- tetragonal Zn₅CuO₆ in No. 115: SevenNet-l3i5 (machine-learned potential) lowest Γ-point phonon frequency excluding acoustic modes (imaginary reported as negative) 60.28 cm-1
- orthorhombic ordered Ga₀.₇₅Al₀.₂₅P₀.₅As₀.₅ in No. 25: GW (G0W0@PBE) calculated electronic band gap 1.82 eV
- C16 NiZr₂: DFT-LDA (remark: doubtful: it includes the strain energy of another functional's geometry) formation energy per atom -0.35 eV atom⁻¹; vs experiment: formation enthalpy = -93.5 kJ/mol (by direct synthesis calorimetry)
- orthorhombic GeTi₃O₈ in No. 47: GGA-PBEsol calculated smallest valence-to-conduction band gap at the same k-point 1.386 eV
- rhombohedral Al₂AsBi in No. 160: r²SCAN (remark: doubtful: so small a gap may close between the k-points) calculated electronic band gap 0.04 eV
- trigonal ferric telluride in No. 163: PET-OMat-S (machine-learned potential) volume per atom 20.6 Å^3/atom
- monoclinic ordered BiI₀.₅Br₀.₅ in No. 8, applied [100]–[010] shear of +4.5%: PBE+D3 hole effective mass (harmonic mean over directions) 0.560 m0, energy difference ΔE with respect to the unstrained lattice 4.451 meV atom⁻¹, σ_shear 0.837 GPa
- LiAlBr4, sheet: GGA-PBE mean nearest-neighbour distance 2.538 Å, vertical distance between the top and bottom atoms 2.970 Å, cell parameter a 3.761 Å, b lattice parameter 6.635 Å, mean distance between the bromine site and the 3 closest atoms 2.628 Å
- MgAl2S4 in Fd-3m: HSE06@PBE calculated electronic band gap 3.48 eV; vs experiment: MgAl2S4 (Pnma): band gap = 4.14 eV (single crystal, 300 K, optical energy gap)
- tetragonal ordered Al₀.₅Ga₀.₅P in No. 115, -2.25% uniaxial deformation along [110], cell otherwise fixed: DFT-LDA energy difference ΔE with respect to the unstrained lattice 4.303 meV atom⁻¹, tension-positive uniaxial stress -3.079 GPa
- tetragonal NbBa₂ScO₆ in No. 123, (001) plane strained biaxially by +1.5%: B3LYP+D3(BJ)-ATM calculated electronic band gap 2.09 eV
- rhombohedral Al₃Ba₃SiGe₂ in No. 155, (0001)-plane biaxial strain: +4.5%, cell clamped out of plane: GGA-PBE (remark: doubtful) energy difference ΔE with respect to the unstrained lattice 39.86 meV atom⁻¹
- Na3CuO3 in P42/mnm, +1.5% biaxial strain in the (110) plane, other dimensions held: GGA-PBEsol (remark: doubtful) electron effective mass m* 2.79 m0
- orthorhombic AgRh₃B₄ in No. 25: GGA-PBE volume per atom 10.7 Å^3/atom
- orthorhombic BiNiO3 in Pnma: DFT-LDA near-Fermi-level density of states (DOS, window half-width ≈ 0.4 eV) 0.465 states/eV per atom
- KGdIr2S6 in P4/mmm: GGA-PBE cell parameter a 4.619 Å, lattice constant c 9.603 Å, crystallographic density D_x 6.265 g/cm3, mean nearest-neighbour distance 2.515 Å, smallest first-neighbour distance of gadolinium 2.972 Å, longest Gd–neighbour distance in the first coordination sphere 3.266 Å
- Zn5SSe3Te in Imm2, +1.6% biaxial strain in the (001) plane: r²SCAN calculated smallest valence-to-conduction band gap at the same k-point 1.492 eV
- trigonal NbTi₄CrN₆ in No. 164: DFT-LDA near-Fermi-level density of states (DOS, window half-width ≈ 0.4 eV) 0.454 states/eV per atom, spin polarization near the Fermi level 6.56 %, maximum local spin moment 1.897 μ_B
- monoclinic W₂TaSiGe₅ in No. 8: PET-MAD-S 1.6 (machine-learned potential) formation energy per atom 0.00 eV atom⁻¹
- trigonal ScGe₂SbTe₅ in No. 156, (0001) plane strained biaxially by +2%: rev-vdW-DF2 calculated electronic band gap 0.35 eV
- tetragonal dihafnium nitride in No. 136, (001)-plane biaxial strain: +2.25%, cell clamped out of plane: PET-MAD-S 1.6 (machine-learned potential) energy difference ΔE with respect to the unstrained lattice 20.54 meV atom⁻¹, mean in-plane stress (negative in compression) 9.008 GPa
- orthorhombic VAsBr in No. 65, at 2 GPa: MACE-MPA-0 (machine-learned potential) (remark: doubtful: it relaxed to a cell whose proportions differ from the given one's by over 8%) volume per atom 22.3 Å^3/atom
- monoclinic BiMnS₂Cl in No. 12, (001)-plane biaxial strain: +3%, cell clamped out of plane: PBE+U net magnetization 1.00 μB per atom
- orthorhombic Os₄CdB₄Pb in No. 65: GGA-PBEsol near-Fermi-level density of states (DOS, window half-width ≈ 0.2 eV) 0.537 states/eV per atom